Computed values

| formula | symmetry | case | method | remark | result | measured |
|---|---|---|---|---|---|---|
| AlInGa2O6 | R3, No. 146 | - | HSE06@PBE | - | calculated bandgap 4.0 eV | - |
| CdSnO3 | C2/m | - | PBEsol | - | E_f -1.4 eV/atom | - |
| zinc-blende cadmium(II) selenide | F-43m, No. 216 | In_Cd, 1 in 16 | HSE06 | - | calculated energy gap between occupied and unoccupied states 0.000 eV; largest on-site spin moment 0.065 μ_B | - |
| GeSnSiN4 | Pm | - | PBE | doubtful | hole conductivity effective mass (directional harmonic mean) 1.848 m_0 | - |
| ZrGeSi | Fdd2, No. 43 | (010) surface plane, 9.1 Å film | PBEsol | - | D(E) averaged from about 0.2 eV below to about 0.2 eV above E_F 0.591 states/eV per atom | - |
| Th2Cu | - | thin film exposing the (101) face, about 9 Å thick, with Zn for the outermost Cu | r2SCAN | - | work function φ 3.3 eV | - |
| copper tantalum selenide | P-43m, No. 215 | - | HSE06 | - | calculated maximum gap around the Fermi energy 2.429 eV; calculated energy gap between occupied and unoccupied states 2.429 eV | band gap = 2.35 eV |
| Zr4TeS3Se4 | - | freestanding sheet | HSE06 | doubtful | ionization potential (IP) 6.1 eV | - |